Calculated properties

- trigonal InGa3Se3S (P3m1): PBE+D3(BJ) formation energy per atom -0.55 eV per atom
- tetragonal CdTeMoO6 (P-421m), two-dimensional (2D) nanosheet, layer number N = 1: r2SCAN theoretical band gap 3.55 eV [measured: bulk CdTeMoO6 (tetragonal, P-421m): band gap = 3.59 eV]
- nickel germanide, slab cut parallel to the (100) plane, around 8 angstroms thick, outermost germanium swapped out for silicon: PBE+SOC (remark: doubtful) average DOS within approximately ±0.2 eV of the Fermi level 0.587 states/eV per atom
- cubic antiperovskite Na3OCl: PBEsol volume 18.0 Å³/atom [measured: volume = 18.18 Å³/atom (diffraction)]
- zincblende mercury selenide, (110) slab, 10.9-Å-thick slab: LDA (remark: doubtful: it includes the strain energy of another functional's geometry) E_surf 0.30 J/m2
- nickel arsenide, slab cut parallel to the (11-20) plane, around 7 angstroms thick, outermost nickel swapped out for chromium: PBEsol mean nearest-neighbour distance 2.394 Å, out-of-plane distance between the outermost atoms 5.407 Å, first-neighbor distance from a substitutional site to the film's host atoms 2.376 Å
- wurtzite magnesium telluride, substitutional Al impurity at the Mg site, 1/18 substitution: HSE06 theoretical largest Eg near the Fermi energy 2.131 eV, theoretical E_LUMO − E_HOMO 0.062 eV, maximum local spin moment 0.175 Bohr magnetons [measured: undoped MgTe (β, wurtzite, P63mc): band gap = 3.49 eV (direct)]
- tetragonal Ni8CO (P4/mmm), neutral O vacancy, 40-atom supercell: PBEsol average nearest-neighbor outward relaxation at the defect site -0.133 Å, maximum host-atom displacement 0.140 Å
- B3P2N (Cmc21), S substituting for N, 1 in 8: PBEsol unit cell dimension a 9.058 Å, lattice parameter b 5.174 Å, unit-cell parameter c 4.949 Å, mean dopant–neighbour distance over the 4 closest atoms 1.884 Å, ΔV_atom/V_atom 2.396 %
- hexagonal ordered Sn0.5Si0.5C (P63mc), substitutional N impurity at the C site (next to 3 Si and 1 Sn), 1/16 substitution: PBE unit cell dimension a 3.343 Å, unit-cell parameter c 11.04 Å, mean dopant–neighbour distance over the 4 closest atoms 2.108 Å, ΔV_atom/V_atom 0.028 %
- In3PAsSb (Imm2), (010) surface, 4.4 Å film: PBE+D3(BJ) theoretical direct gap Eg,dir 1.005 eV
- orthorhombic CdHgSeTe (Pmm2), substitutional Br impurity at the Te site, 25% Br doping: r2SCAN unit cell dimension a 4.588 Å, lattice parameter b 4.464 Å, unit-cell parameter c 6.423 Å, mean dopant–neighbour distance over the 4 closest atoms 3.046 Å, ΔV_atom/V_atom 1.868 %
- rhombohedral ordered Hf0.5Ti0.5C (R-3m), (10-10) slab, 3.7-Å-thick slab: PBE mean nearest-neighbour distance 2.099 Å, distance between the top and bottom atomic planes of the slab 2.340 Å, smallest interatomic separation 2.047 Å
- hexagonal WMoS2Te2 (P-6m2), neutral S vacancy, 24-atom supercell, elemental reference states: PBE (remark: doubtful: it includes the strain energy of another functional's geometry) formation enthalpy 3.07 eV
- ZrNi, (001) film, about 8 Å thick: PBE unit cell dimension a 3.302 Å, lattice parameter b 9.988 Å, mean nearest-neighbour distance 2.573 Å, out-of-plane distance between the outermost atoms 5.937 Å
- monoclinic scandium gallium indium nitride Sc2GaIn3N6 (C2/m): PBEsol aggregate shear-wave velocity VS 3.916 km/s, Debye temperature ΘD from the average sound velocity 572.5 K
- sphalerite (zinc sulfide), (110) slab, 3.8-Å-thick slab: revPBE+D3 IP 6.06 eV [measured: ionisation energy = 7.5 eV ((110) face, photoemission)]
- orthorhombic ordered AlP0.25As0.75 (Amm2), substitutional Sb impurity at the As site (site 2 of 2), 1/12 substitution: PBEsol unit cell dimension a 4.002 Å, lattice parameter b 8.014 Å, unit-cell parameter c 11.31 Å, mean dopant–neighbour distance over the 4 closest atoms 2.594 Å, ΔV_atom/V_atom 1.530 %
- orthorhombic NbMo2 intermetallic (Fmmm), (100) slab, 6.3-Å-thick slab: PBEsol mean nearest-neighbour distance 2.590 Å, distance between the top and bottom atomic planes of the slab 4.819 Å, smallest interatomic separation 2.550 Å
- tetragonal MnAu2 intermetallic (I4/mmm), (001) slab, 4.3-Å-thick slab: PBEsol average DOS within approximately ±0.2 eV of the Fermi level 0.420 states/eV per atom, spin polarization near EF -23.43 %, maximum local spin moment 3.965 Bohr magnetons
- trigonal MgCdSSe (P3m1): PET-OMat-S (machine-learned potential) formation energy per atom -0.97 eV per atom
- marcasite-type copper diselenide, (100) slab, 12.7-Å-thick slab: revPBE (remark: doubtful: it includes the strain energy of another functional's geometry) E_surf 0.34 J/m2
- ordered Cd0.5Hg0.5Te, slab cut parallel to the (11-20) plane, film thickness ~7 Å, {110}-oriented with respect to the parent cubic axes, Se in place of the outermost Te: PBEsol IP 5.50 eV
- Zr2As3Se (P4mm), Br substituting for Se, 1 in 4: r2SCAN unit cell dimension a 3.827 Å, unit-cell parameter c 8.068 Å, mean dopant–neighbour distance over the 5 closest atoms 2.934 Å, ΔV_atom/V_atom 0.765 %
- monoclinic InAl2GaAs3Sb (Cm), (010) slab, 10.4-Å-thick slab: PBEsol electron affinity 4.33 eV
- rhombohedral ordered SnS1.5Se0.5 (R-3m): PBEsol volume 24.0 Å³/atom
- PtNiGeSi (Pmc21): PBEsol average DOS within approximately ±0.2 eV of the Fermi level 0.258 states/eV per atom
- In2SbBi, Sn substituting for Bi (site 2 of 3) in a sheet, 1 in 6: PBEsol unit cell dimension a 4.766 Å, out-of-plane distance between the outermost atoms 13.41 Å, mean dopant–neighbour distance over the 4 closest atoms 3.130 Å, ΔA_atom/A_atom -0.194 %
- trigonal Co2NiAg intermetallic (P3m1): EAM (force field) GH 48.63 GPa, aggregate Young's modulus Y (VRH) 130.9 GPa, elastic stiffness coefficient c11 212.3 GPa, elastic stiffness coefficient c12 122.4 GPa, elastic stiffness coefficient c13 92.70 GPa, elastic stiffness coefficient c33 235.0 GPa
- orthorhombic SnSi2CGe2 (Imm2), (010) slab, 7.8-Å-thick slab: PBE mean nearest-neighbour distance 2.239 Å, distance between the top and bottom atomic planes of the slab 6.893 Å, smallest interatomic separation 1.945 Å
- monoclinic indium gallium aluminum antimonide In5GaAl4Sb10 (Pm): HSE06 (remark: doubtful: it includes the strain energy of another functional's geometry) Ga3Al2Sb5–In3Al2Sb5 mixing energy (Cm endmembers as reference) 2.680 meV/atom
- trigonal Hg2Zn4Se3Te3 (P3m1), substitutional I impurity at the Te site (site 2 of 3), 1/9 substitution: PBEsol ΔE_sub 0.54 eV